Calculated properties

| formula | space group | system | method | remark | result | experiment |
|---|---|---|---|---|---|---|
| wurtzite indium nitride | - | - | DFT (LDA) | doubtful | elastic tensor component C44 48.73 GPa; Poisson's ratio νH in the Hill approximation 0.330; empirically predicted hardness HV 8.377 GPa; longitudinal sound speed in the polycrystalline material 5.584 km s⁻¹; transverse acoustic velocity vT in polycrystalline form 2.814 km s⁻¹; θD from elastic constants 378.7 K | Vickers hardness 11.2 GPa, Debye temperature 674 K (300 K); InN (P63mc): C44 55 GPa (film, grazing-incidence inelastic x-ray scattering) |
| ordered W0.5Mo0.5Al5 | P312 | at 8 GPa | DFT-PBE | - | unit cell dimension a 4.812 Å; c 8.730 Å; mass density 5.213 g/cm^3; average nearest-neighbor distance 2.704 Å; shortest W–neighbor distance in the first coordination shell 2.708 Å; longest W bond length in the first coordination shell 2.778 Å | - |
| Pb2SnSiGe4 | Amm2 | biaxial ε∥ = +0.75%, (010) plane | SevenNet-l3i5 (machine-learned potential) | - | V/N 29.2 Å³/atom | - |
| rock-salt SnSe | Fm-3m | -1.5% uniaxial strain along [001] | DFT-PBE | - | V/N 27.4 Å³/atom | unstrained SnSe (Fm-3m): volume 27.27 Å³/atom (diffraction) |
| TiZrBa2O6 | Pmm2 | biaxial ε∥ = -2.25%, (001) plane | DFT-PBE | doubtful | mh* (harmonic average over directions) 1.380 m_e | - |
| Pt2VSe4Te2 | P-3m1 | at 6 GPa | PBE+D3(BJ) | - | total magnetic moment per atom 0.17 μB/atom | - |
| CrSmLiO4 | C2 | - | PBE+U | - | unit cell dimension a 5.392 Å; unit-cell parameter b 5.354 Å; c 11.74 Å; conventional unit-cell parameter β 93.00 ° | - |
| Ge2BiAsTe5 | P3m1 | P3m1 order with 30% unlike pairs | DFT-PBE | doubtful: it includes the strain energy of another functional's geometry | total energy minus that of the P3m1 configuration in which 20% of pairs are unlike 5.064 meV atom⁻¹ | - |
| ZrVSe4 | - | two-dimensional crystal, +3.6% in-plane biaxial strain | DFT (LDA) | - | computed bandgap 0.00 eV | - |
| Hf2CaBaO6 | P4/mmm | - | DFT-PBEsol | doubtful | mh* (harmonic average over directions) 1.238 m_e | - |
| bismuth telluroiodide (BiTeI) | - | two-dimensional crystal, +1% in-plane biaxial strain | BLYP | doubtful | electron affinity χ 4.50 eV | - |
| NiFe5O8 | R-3m | - | CHGNet 0.3.0 (machine-learned potential) | not the ground state | V/N 11.1 Å³/atom | - |
| V10Pb3Si3 | P-62m | - | DFT-PBE | - | density of electronic states g(E) within roughly 0.4 eV on either side of the Fermi level 0.861 states/eV per atom | - |
| VF2 | P42/mnm | -1% biaxial strain in the (001) plane | DFT-PBE | - | mh* (harmonic average over directions) 3.374 m_e; largest single-site spin moment (m_max) 2.697 Bohr magnetons; energy relative to the unstrained structure 1.462 meV atom⁻¹; half-trace of the in-plane stress tensor (compression negative) -1.417 GPa | - |
| MoGeSi | P4/mmm | biaxial ε∥ = +0.75%, (001) plane | DFT-PBEsol | - | lattice strain perpendicular to the (001) planes -0.308 % | - |
| ordered Sn0.5Si0.5O2 | F-43m | - | DFT-PBEsol | - | longitudinal sound speed in the polycrystalline material 7.323 km s⁻¹; transverse acoustic velocity vT in polycrystalline form 2.953 km s⁻¹; θD from elastic constants 353.1 K | - |
| tantalum tetratelluride (TaTe4) | P4/mcc | - | DFT-PBE | - | unit cell dimension a 6.644 Å; c 6.928 Å; mass density 7.509 g/cm^3; average nearest-neighbor distance 2.900 Å | a = 6.51, c = 6.81 Å (powder X-ray diffraction) |
| CdI2-type hafnium disulfide | - | biaxial ε∥ = -2%, (0001) plane | PET-MAD-S 1.6+D3(BJ) (machine-learned potential) | without LO-TO splitting | ω_max(Γ) 333 cm-1 | unstrained HfS2 (1T, P-3m1): highest zone-centre phonon 337.4 cm⁻¹ (single crystal, 300 K, Raman scattering) |
| ordered Zr0.25Hf0.75O2 | Cmmm | [001], [100] shear strain component = +5.4% | DFT-PBEsol | - | mh* (harmonic average over directions) 2.027 m_e | - |
| GeSi2N4 | P21/m | biaxial ε∥ = -1.6%, (001) plane | PBE+D3 | - | computed bandgap 3.67 eV | - |
| Ge2Si | P3m1 | - | DFT-HSE06 | - | computed direct band gap 0.605 eV | - |
| In8Te2Se5S | - | two-dimensional crystal, uniaxial strain of -1.5% in the sheet plane, transverse to the shortest primitive vector | DFT-PBEsol | - | transverse in-plane strain ε_trans 0.441 % | - |
| CoSnPF | P4/mmm | - | CHGNet 0.3.0 (machine-learned potential) | - | lowest Γ-point phonon frequency excluding acoustic modes (imaginary reported as negative) -252.0 cm-1 | - |
| AlSc2N3 | I4/mmm | biaxial ε∥ = +2.4%, (110) plane | DFT-PBE | - | lowest Γ-point phonon frequency excluding acoustic modes (imaginary reported as negative) -155.5 cm-1 | - |
| wurtzite magnesium telluride | P63mc | - | PBE+D3(BJ) | - | average ε∞ 5.540; directionally averaged long-wavelength refractive index 2.354; birefringence (ne − no) 0.025 | - |
| silver selenide (Ag2Se) | Fm-3m | - | PET-OMat-S (machine-learned potential) | - | formation energy -0.04 eV per atom | Ag2Se (α, P212121): formation enthalpy -38.7 kJ/mol (298 K, from 1045-1166 K vapour pressures, torsion Knudsen) |
| Pt5S4 | P21/c | - | GFN1-xTB (tight binding) | without LO-TO splitting | ω_max(Γ) 315 cm-1 | - |
| ordered Ge0.5Si0.5O2 | Imm2 | at 5 GPa | DFT-PBE | doubtful | mh* (harmonic average over directions) 1.962 m_e | - |
| HfMoN2 | P-6m2 | - | PET-OMAD-S (machine-learned potential) | - | V/N 10.7 Å³/atom | - |
| cubic potassium hexachlorotellurate | Fm-3m | - | DFT-PBEsol | - | mass density 2.716 g/cm^3; average nearest-neighbor distance 2.769 Å; unit cell dimension a 10.08 Å; mean K-site bond distance (CN = 12) 3.563 Å | a = 10.16 Å (K2PtCl6 type (J1_1)); K2TeCl6 (phase not stated): density 2.645 g/cm³ |
| Al2Ga3InN6 | Cm | - | DFT-PBEsol | - | shortest Ga–neighbor distance in the first coordination shell 1.916 Å; longest Ga bond length in the first coordination shell 1.982 Å | - |
| Ta2Nb3C5 | R-3m | -1% biaxial strain in the (0001) plane | DFT (LDA) | - | density of electronic states g(E) within roughly 0.2 eV on either side of the Fermi level 0.361 states/eV per atom | - |